First-principles data

RPBE run on Ti4FeIr2Cu [R-3m] finished: magnetization M = 0.08 μB per atom
SevenNet-0 (machine-learned potential) run on RuScAl₂O₆ [R3] finished: formation energy per atom = -2.52 eV/atom
PBEsol run on MgGeN2 [R3m], at 10 GPa finished: computed minimum vertical band gap = 0.460 eV [experimental value: MgGeN2 (Pna21): band gap 4.28 eV (film, optical transmittance)]
SevenNet-l3i5 (machine-learned potential) run on MgZnO2 [C2/m] finished: relative energy E_rel (reference: Cmmm ordering) = -1.974 meV/atom
MACE-MPA-0 (machine-learned potential) run on SnGeSi₂O₈ [P3] finished: cell volume per atom = 18.4 Å³ per atom
PET-OMAD-S (machine-learned potential) run on hafnium nitride [P6₃mc] finished: cell volume per atom = 14.3 Å³ per atom [experimental value: HfN (Fm-3m): volume 11.53 Å³/atom (diffraction)]
SevenNet-l3i5 (machine-learned potential) run on Pd3Cu3Sn2 [R-3m] (remark: without LO-TO splitting) finished: highest phonon wavenumber at q = 0 (without LO–TO splitting) = 204 cm-1
PBE run on Ga₅AlP₆ [Cm] finished: computed minimum vertical band gap = 1.367 eV